Computed values

formula & symmetry & case & theory & remark & result & measured \\
\hline
orthorhombic CH$_{4}$N$_{2}$Se & Pnma & in the unit cell of CH$_{4}$N$_{2}$S & rVV10 & doubtful & hole mass (harmonic mean over directions) 0.890 m_e & - \\
trigonal NiPt$_{2}$Ti$_{3}$Ge$_{3}$ & P3m1 & - & DFT (r2SCAN) & - & hole mass (harmonic mean over directions) 0.762 m_e & - \\
trigonal In$_{3}$Sc$_{2}$BN$_{6}$ & P3m1 & - & DFT (PBEsol) & doubtful & hole mass (harmonic mean over directions) 1.306 m_e & - \\
Ag2HfSeO6 & R3 & - & DFT (r2SCAN) & doubtful & hole mass (harmonic mean over directions) 2.024 m_e & - \\
monoclinic S$_{2}$As$_{2}$O$_{9}$ & P2$_{1}$/c & under 1.5 GPa & LMBJ & - & hole mass (harmonic mean over directions) 2.592 m_e & - \\
8H-SiC & - & - & TASK & - & hole mass (harmonic mean over directions) 0.576 m_e & SiC (6H, P63mc): hole mass = 1 m_e \\
SnPS3 & R-3 & - & DFT (LDA) & - & hole mass (harmonic mean over directions) 0.650 m_e & - \\
monoclinic Sr$_{6}$AsP$_{2}$At$_{3}$ & C2/m & - & DFT (r2SCAN) & doubtful & hole mass (harmonic mean over directions) 0.807 m_e & - \\
trigonal LiRbSiF$_{6}$ & P312 & - & DFT (r2SCAN) & doubtful & hole mass (harmonic mean over directions) 7.656 m_e & - \\
triclinic C$_{6}$H$_{8}$B$_{2}$O$_{4}$ & P$\bar{1}$ & +2.4% equibiaxial strain in (010), other strain components zero & DFT (LDA) & doubtful & hole mass (harmonic mean over directions) 1.851 m_e & - \\
C18H14O2Se2 & P-1 & - & DFT (LDA) & doubtful & hole mass (harmonic mean over directions) 1.668 m_e & - \\
hexagonal InLiC & P6$_{3}$/mmc & - & DFT (r2SCAN) & - & hole mass (harmonic mean over directions) 0.097 m_e & - \\
monoclinic Zn$_{4}$CdSe$_{3}$Te$_{2}$ & Cm & (001) biaxial strain, ε = +1.6% & DFT (LDA) & doubtful & hole mass (harmonic mean over directions) 0.148 m_e & - \\
rhombohedral NaBrF$_{2}$ & R$\bar{3}$m & - & GLLB-SC & doubtful: the differences between the cells may be largely numerical noise or rounding & hole mass (harmonic mean over directions) 1.474 m_e & - \\
cubic CSe$_{2}$ & Pa$\bar{3}$ & - & GLLB-SC & - & hole mass (harmonic mean over directions) 1.260 m_e & - \\
RbPaF6 & Cmme & at 5 GPa & DFT (r2SCAN) & doubtful & hole mass (harmonic mean over directions) 6.298 m_e & - \\
triclinic Al$_{4}$SiGeS$_{10}$ & P1 & - & DFT (r2SCAN) & doubtful & hole mass (harmonic mean over directions) 1.173 m_e & - \\
SnCdSeTe & P63mc & - & rev-vdW-DF2 & - & hole mass (harmonic mean over directions) 0.291 m_e & - \\
chalcopyrite ZnGeP$_{2}$ & I$\bar{4}$2d & (110) biaxial strain, ε = -0.5% & GAM & - & hole mass (harmonic mean over directions) 0.265 m_e; energy relative to the unstrained cell 0.629 meV/atom; mean in-plane stress, positive in tension -0.877 GPa & unstrained ZnGeP2 (I-42d): hole mass = 0.5 m_e (260 to 430 K, transport) \\
triclinic C$_{18}$H$_{10}$S$_{4}$ & P$\bar{1}$ & under 8 GPa & r2SCAN+rVV10 & - & hole mass (harmonic mean over directions) 0.584 m_e & - \\
triclinic K$_{2}$BaGeSSe$_{3}$ & P1 & in the unit cell of BaAg$_{2}$GeSSe$_{3}$ & DFT (PBEsol) & - & hole mass (harmonic mean over directions) 0.942 m_e & - \\
tetragonal NiSr$_{3}$N$_{2}$O & P4/mmm & - & DFT (PBEsol) & doubtful: the gap is so narrow that the bands may be inverted & hole mass (harmonic mean over directions) 0.820 m_e & - \\
triclinic MnCuO$_{2}$ & P$\bar{1}$ & - & DFT (r2SCAN) & - & hole mass (harmonic mean over directions) 2.048 m_e; largest spin moment on one atom 3.699 μB & ordered moment = 3.03 μB (triclinic low-temperature crednerite (C-1 setting), for Mn, 4 K, neutron powder diffraction) \\
palmierite-type V$_{2}$Sr$_{3}$O$_{8}$ & - & - & DFT (LDA) & doubtful & hole mass (harmonic mean over directions) 2.027 m_e & - \\
cubic MgO & Pm$\bar{3}$m & under 4 GPa & DFT (r2SCAN) & - & hole mass (harmonic mean over directions) 1.097 m_e & - \\
rhombohedral In$_{2}$BaO$_{4}$ & R$\bar{3}$m & - & r2SCAN+D4 & doubtful & hole mass (harmonic mean over directions) 2.705 m_e & - \\
orthorhombic HgCd$_{3}$Te$_{4}$ & Pmm2 & - & mBJ & - & hole mass (harmonic mean over directions) 0.246 m_e & - \\
orthorhombic AuLaO$_{2}$ & Pnnm & (010) biaxial strain, ε = +1% & DFT (r2SCAN) & doubtful & hole mass (harmonic mean over directions) 1.052 m_e & - \\
monoclinic AlRbP & C2/m & -0.8% [010] uniaxial strain & DFT (PBEsol) & - & hole mass (harmonic mean over directions) 0.479 m_e; energy relative to the unstrained cell 0.370 meV/atom; uniaxial stress, positive in tension -0.530 GPa & - \\
trigonal Al$_{2}$YLa$_{3}$O$_{9}$ & P3m1 & - & DFT (PBEsol) & - & hole mass (harmonic mean over directions) 4.221 m_e & - \\
cubic AlTlCs$_{2}$Cl$_{6}$ & Fm$\bar{3}$m & (111) biaxial strain, ε = +0.75% & GLLB-SC & - & hole mass (harmonic mean over directions) 1.476 m_e & - \\
RbMgAs & P4/nmm & on the lattice of RbMgSb & rSCAN & doubtful & hole mass (harmonic mean over directions) 0.865 m_e & - \\